Compound; Space group; System; Method; Remark; Result; observed
Na2CdSTe; P3m1; +3.38% shear, axes [1-100] and [0001]; r²SCAN; without LO-TO splitting; top zone-centre optical mode 254 cm-1; -
SnGe7C4; P3m1; uniaxial strain ε = +1% along [11-20]; PET-MAD-S 1.6 (machine-learned potential); -; wavenumber of the lowest-lying optical phonon at the Brillouin zone centre (negative if imaginary) 51.32 cm-1; -
SrYGa; I4/mmm; -; HSE; -; average DOS within approximately ±0.2 eV of the Fermi level 0.154 states/eV per atom; -
Nb5Mo3; P4/mmm; -; HSE; without LO-TO splitting; top zone-centre optical mode 260 cm-1; -
FrNa2I2Br; Cm; -; GGA-PBEsol; -; mean atomic volume 37.5 Å³/atom; -
Cd3ZnO4; I4/mmm; -; rSCAN; doubtful: it includes the strain energy of another functional's geometry; E_f -1.30 eV/atom; -
kesterite CZTSe; -; -0.5% (100) biaxial strain; GGA-PBEsol; without LO-TO splitting; top zone-centre optical mode 223 cm-1; unstrained Cu2ZnSnSe4 (I-4): highest zone-centre phonon = 236 cm⁻¹ (powder, Raman)
K2AcYSe4; P2/m; -; MACE-MPA-0 (machine-learned potential); -; mean atomic volume 32.6 Å³/atom; -
Ta2TiMo9; Immm; -; GGA-PBEsol; -; E_f -0.14 eV/atom; -
RuCo2NiSi8; P4/mmm; -; GGA-PBEsol; -; E_f -0.50 eV/atom; -
LaSn2Ge2; P-3m1; -; MACE-MPA-0 (machine-learned potential); -; E_f -0.28 eV/atom; -
TiWCoCu; Pmmm; +2% uniaxial strain along [001]; r²SCAN; -; "length of lattice vector a 3.511 angstrom; lattice parameter b 3.758 angstrom; unit cell dimension c 4.012 angstrom; ρ_calc 11.11 g/cm3; mean nearest-neighbour (NN) spacing 2.571 angstrom; shortest Ti–X distance (X in the first shell) 2.571 angstrom"; -